Computed values

MACE-MPA-0 (machine-learned potential) run on AuCu3 (space group #194) finished: mean atomic volume = 13.6 Å³ per atom; vs measured: AuCu3 (Pm-3m): volume 13.08 Å³/atom (diffraction)
r2SCAN meta-GGA run on Ti5MoSi2 (space group #115) finished: formation energy per atom = -0.48 eV/atom
MS-B86bl run on PbSn5Te6 (space group C2/m) (remark: doubtful: it includes the strain energy of another functional's geometry) finished: formation energy per atom = -0.28 eV/atom
DFT-LDA run on HfTi3Mo2Pt2 (space group #107) finished: average DOS within approximately ±0.2 eV of the Fermi level = 0.671 states/eV per atom
HSE06 hybrid DFT run on zircon-type YVO4 finished: theoretical Eg = 4.45 eV; vs measured: band gap 3.8 eV
r2SCAN meta-GGA run on Pb3CaTe4 (space group #65) finished: theoretical Eg = 1.26 eV
HSE06 hybrid DFT run on TaMn4Ru (space group #216) finished: mean atomic volume = 12.0 Å³ per atom
HSE06 hybrid DFT run on Co5PtCu6 (space group #189) (remark: doubtful) finished: mixing enthalpy with respect to P63/mmc CoCu and P63/mmc PtCu = -30.66 meV atom⁻¹
rVV10 run on In4S3SeTe2 (space group R3m) finished: mean atomic volume = 26.6 Å³ per atom
DFT (PBEsol) run on Au2Ga (space group #194) finished: density ρ = 13.84 g cm⁻³, mean nearest-neighbor separation = 2.585 Å, unit-cell edge length a = 3.713 Å, unit cell dimension c = 9.316 Å, ⟨d⟩ from the Ga site to its 6 NNs = 2.585 Å
rMS-RPBEl run on ordered MgSe0.5Te0.5 (space group #123) finished: ΔE (vs. P3m1 phase) = 82.10 meV atom⁻¹
PET-OMat-S+D3(BJ) (machine-learned potential) run on SiP (space group #164), -0.5% (0001) biaxial strain finished: mean atomic volume = 19.2 Å³ per atom; vs measured: unstrained SiP (Cmc21): volume 20.64 Å³/atom (293 K, diffraction)